DFT results

LiSAF (LiSAF) / BEEF-vdW / calculated E_gap 7.45 eV [experimental value: optical gap 10.4 eV (optical absorption edge)]
zinc-blende copper(I) chloride (space group F-43m, No. 216), structure from r2SCAN relaxation / mTASK / calculated E_gap 2.22 eV [experimental value: band gap 3.39 eV (2 K)]
CdMoTeO6 (space group P-421m), on the r2SCAN+rVV10 structure / G0W0 from HSE06 / calculated E_gap 5.32 eV [experimental value: band gap 3.59 eV (tetragonal)]
Ba2V2Te2O11 (space group P21/m, No. 11), structure from r2SCAN relaxation / an optimally tuned hybrid with spin-orbit coupling / calculated E_gap 5.44 eV
YGG (yttrium gallium garnet) / PBE / calculated E_gap 3.36 eV [experimental value: band gap 6.6 eV (garnet, 298 K)]
SnNb2O6 (space group C2/c) / r2SCAN+D3 / calculated E_gap 1.90 eV [experimental value: band gap 2.4 eV]
RbAg2SbS4 (space group P3221, No. 154), after r2SCAN+rVV10 structural relaxation / r2SCANh / calculated E_gap 1.67 eV
Li2WO3(TeO3) (space group P21/c, No. 14) / rVV10 / calculated E_gap 3.40 eV
galena (PbS) (space group Fm-3m) / vdW-DF2 / calculated E_gap 0.78 eV [experimental value: band gap 0.41 eV (bulk)]
CsTa3O6(SeO3)2 (space group P-3m1) / HSE06, corrected for spin-orbit coupling / calculated E_gap 4.13 eV
Tl4PbTe3 (space group I4/mcm), on the r2SCAN+rVV10 structure / G0W0 from r2SCAN / calculated E_gap 0.65 eV [experimental value: band gap 0.19 eV (tetragonal, single crystal, ellipsometry / UV-vis diffuse reflectance)]
β-lithium gallate / r2SCAN+D3 / calculated E_gap 4.01 eV [experimental value: band gap 5.6 eV (powder, optical band gap)]
Rb3Sb2Br9 (space group P-3m1, No. 164), after r2SCAN+rVV10 structural relaxation / G0W0 from PBE / calculated E_gap 3.00 eV [experimental value: optical gap 2.48 eV]
CdSb-type zinc monoantimonide, structure from r2SCAN relaxation / G0W0 from r2SCAN / calculated E_gap 0.62 eV [experimental value: band gap 0.56 eV (orthorhombic, 0 K)]
lithium molybdate (space group R-3, No. 148) / r2SCAN+D3 / calculated E_gap 4.83 eV
dichromium nitride (space group P-31m, No. 162) / r2SCAN+rVV10 / calculated E_gap 0.00 eV [experimental value: band gap 0 eV (metallic, no gap)]
thallium lead iodide (space group Cmcm, No. 63) / HSEsol / calculated E_gap 2.68 eV [experimental value: band gap 2.17 eV (single crystal, UV-vis-IR absorption spectroscopy)]
spinel ZnGa2O4 (space group Fd-3m) / PBE / calculated E_gap 2.31 eV
Eu3In2P4 (space group Pnnm, No. 58) / HSE06+D3 / calculated E_gap 0.23 eV [experimental value: band gap 0.45 eV (orthorhombic, 298 K)]
RbPb2Br5 (space group I4/mcm, No. 140), after r2SCAN+rVV10 structural relaxation / QSGW / calculated E_gap 5.64 eV [experimental value: optical gap 3.51 eV (tetragonal layered, powder, optical absorption spectroscopy)]
demicheleite-(I) (BiSI) (space group Pnma) / PBE0 (remark: it relaxed far from the starting structure) / calculated E_gap 3.23 eV [experimental value: optical gap 1.64 eV (optical absorption)]
scandium chloride (space group R-3, No. 148) / r2SCAN / calculated E_gap 4.26 eV
fluorite ceria, structure from r2SCAN relaxation / LAK / calculated E_gap 2.27 eV [experimental value: band gap 3.19 eV]
α-cesium antimony chloride (space group P321, No. 150) / B3LYP / calculated E_gap 3.68 eV [experimental value: optical gap 2.86 eV (single crystal, 295 K, UV-vis absorption edge)]